Calculated properties

PBE run on Dy5Pd2Bi (I4/mcm) finished: mean atomic volume = 26 Å³/atom
PBE run on TlAg5S4 (Cmc21) finished: mean atomic volume = 22 Å³/atom
r2SCAN+U run on NiMoO₃F (Cc, No. 9) finished: mean atomic volume = 11 Å³/atom
r2SCAN+rVV10 run on cesium nickel trichloride (P6₃/mmc, No. 194) finished: mean atomic volume = 26 Å³/atom; vs measured: volume = 25.93 Å³/atom (100 K, diffraction)
PBE run on YbPdAs (P63/mmc) finished: mean atomic volume = 21 Å³/atom
r2SCAN run on KMn₄AsSe₃ (I4̄m2, No. 119) finished: mean atomic volume = 27 Å³/atom
r2SCAN+U+rVV10 run on cesium hexachloromolybdate(IV) (Fm3̄m, No. 225) finished: mean atomic volume = 29 Å³/atom; vs measured: volume = 29.58 Å³/atom (293 K, diffraction)
PBE run on Lu2AlB6 (Pmma) finished: mean atomic volume = 10 Å³/atom
PBE run on Ta₃Co₅B₂ (P4/mbm, No. 127) finished: mean atomic volume = 11 Å³/atom
PBE0 run on SrCaHf₂O₆ (R3, No. 146) finished: mean atomic volume = 13 Å³/atom
r2SCAN run on lithium zinc germanate (Pc, No. 7) finished: mean atomic volume = 11 Å³/atom
r2SCAN run on HgPdF₄ (P2₁/c, No. 14) finished: mean atomic volume = 14 Å³/atom